* CoNi₂Si₆ [P3̄m1], (112̄0)-oriented surface, 5.7-Å-thick slab: PET-OMat-S (machine-learned potential) surface energy 1.4 J m-2
* Zn2In2S5 [P63mc], sheet, 1 layer: PBE+D3(BJ) enthalpy of formation -0.6 eV/atom
* HfTaZrN₃ [P3m1], O_N (next to 3 Hf and 3 Zr), 3.7% O-doped: DFT (PBEsol) lattice parameter along the a axis 3.162 angstrom, cell length c 7.742 angstrom, average distance from the impurity site to the 6 nearest atoms 2.327 angstrom, volume change per atom 0.045 %
* HfSiO4 [I41/amd]: DFT (PBE) modulus of rigidity (Hill average) 103.6 GPa, polycrystalline Young's modulus (Hill) 267.3 GPa, single-crystal elastic constant C11 395.3 GPa, single-crystal elastic constant C12 60.48 GPa, single-crystal elastic constant C13 143.3 GPa, single-crystal elastic constant C33 458.4 GPa; vs experimental value: Young's modulus 297 GPa (powder, nanoindentation)
* Tl2AlInSe4 [I-42m], (100) surface, 12.0 Å film: DFT (PBEsol) conduction band minimum below the vacuum level 4.9 eV
* ordered Mg₀.₅Cd₀.₅Cl₂ [P2/c], free-standing 2D crystal, 2 ML: DFT-LDA conduction band minimum below the vacuum level 4.2 eV
* CdHgZn₃S₅ [R3m], (112̄0)-oriented surface, 3.9-Å-thick slab: DFT (PBEsol) surface energy 0.3 J m-2
* ScInSi₂O₇ [C2], N_O (site 3 of 4), 14.3% N-doped: DFT (PBE) calculated maximum gap around the Fermi energy 1.960 eV, calculated energy of the lowest unoccupied state relative to the highest occupied state 0.762 eV